2H-tungsten disulfide (space group P63/mmc), -3% [1-100] uniaxial strain by r2SCAN+D3(BJ) → volume 17.6 Å³/atom; vs observed: unstrained WS2 (P63/mmc): volume = 17.68 Å³/atom (diffraction)
Ba2AgMg (space group Amm2) by DFT-PBEsol → bulk modulus 19 GPa
V2SiO5 (space group I41/amd), -1.5% [001] uniaxial strain by DFT (r2SCAN) → lattice constant a 5.383 Å, lattice constant c 12.23 Å, density 3.935 g/cm³, mean distance to the nearest neighbour 1.767 Å, shortest distance from O to its first shell of neighbours 1.622 Å, longest distance from O to its first shell of neighbours 2.037 Å
Ba2STe (space group R3m) by DFT (r2SCAN) → density 3.547 g/cm³, mean distance to the nearest neighbour 3.131 Å, lattice constant a 5.178 Å, lattice constant c 26.27 Å, mean distance from the Ba site to its 4 nearest neighbours 3.217 Å